When lead monotelluride (PbTe) [P6₃/mmc, hexagonal] (-1.2% biaxial strain in the (11-20) plane) is calculated with r2SCAN, the volume is 35.0 Å³/atom. Experimentally, unstrained PbTe (Fm-3m) has a volume of 33.36 Å³/atom (120 K, diffraction).
When KRb₂Sc₃Te₆ (potassium rubidium scandium telluride) [Cm, monoclinic] is calculated with PBEsol, the volume is 32.5 Å³/atom.
When the La-Mg-Ni-Ga compound LaMgNi₂Ga₂ [P3̄m1, trigonal] (at 9 GPa) is calculated with BLYP, the volume is 17.4 Å³/atom.
We ran PBEsol on Ti₂LaSi₂C [P4/mmm, tetragonal] and found that its volume is 16.5 Å³/atom.
When the Sr-Ag-Mg compound Sr₂AgMg [Amm2, orthorhombic] is calculated with HSE06, the volume is 36.4 Å³/atom.
We ran HSE06 on Sc₂ZnTiO₆ (scandium zinc titanium oxide) [R3̄, rhombohedral] and found that its volume is 11.2 Å³/atom.
We ran MACE-MPA-0 (machine-learned potential) on La₂HfZrO₇ (lanthanum hafnium zirconium oxide) [Cm, monoclinic] and found that its volume is 18.5 Å³/atom.
When the Ta-V-Mo compound TaVMo₂ [C2/m, monoclinic] is calculated with r2SCAN, the volume is 15.6 Å³/atom.
We ran PBEsol on the W-Nb-Mo compound W₄Nb₃Mo [Cm, monoclinic] and found that its volume is 16.2 Å³/atom.
We ran r2SCAN on ordered HgS₀.₂₅Te₀.₇₅ [R3m, rhombohedral] and found that its volume is 33.0 Å³/atom.
We ran HISS+SOC on the Mo-Co compound MoCo₂ [Cmcm, orthorhombic] (at 15 GPa) and found that its volume is 11.2 Å³/atom.
We ran PBEsol on ordered Ir₂Ge₀.₅Si₀.₅ [P4mm, tetragonal] and found that its volume is 14.6 Å³/atom.
When delafossite CoPdO₂ is calculated with PBEsol, the volume is 10.1 Å³/atom.
We ran r2SCAN on the Zr-Fe-Pd compound Zr₂FePd [P4/mmm, tetragonal] and found that its volume is 17.6 Å³/atom.
We ran r2SCAN on ordered HgSe₀.₂₅Te₀.₇₅ [R3m, rhombohedral] and found that its volume is 34.0 Å³/atom.
We ran PBEsol0 on InFeF₆ (indium iron fluoride) [P1̄, triclinic] (-0.5% uniaxial strain along [11-20]) and found that its volume is 14.1 Å³/atom.
When Li2AgZn [P4/mmm] (at 6 GPa) is calculated with vdW-DF2 (remark: doubtful: it relaxed to a cell whose proportions differ from the given one's by over 8%), the volume is 14.5 Å³/atom.
We ran HSE06+D3 on H3OI [R3m] and found that its volume is 17.4 Å³/atom.
When the Ag-In compound Ag₂In [Cmcm, orthorhombic] is calculated with BEEF-vdW, the volume is 20.5 Å³/atom.
We ran HSE06 on Ag₂MgSiSe₄ [I4̄2m, tetragonal] (+1.5% uniaxial strain along [001]) and found that its volume is 25.5 Å³/atom.
We ran PET-MAD-S 1.6 (machine-learned potential) on NbHfCN [Pmma, orthorhombic] and found that its volume is 11.5 Å³/atom.
We ran LDA on Zr₃Te₃SSe₂ [Cm, monoclinic] and found that its volume is 26.3 Å³/atom.
We ran LDA on ordered In₀.₅Ga₀.₅As₀.₂₅P₀.₅Sb₀.₂₅ [P2, monoclinic] (-2% biaxial strain in the (100) plane) and found that its volume is 24.4 Å³/atom.
We ran PBEsol on InGa₃AsBi₃ [R3m, rhombohedral] and found that its volume is 30.9 Å³/atom.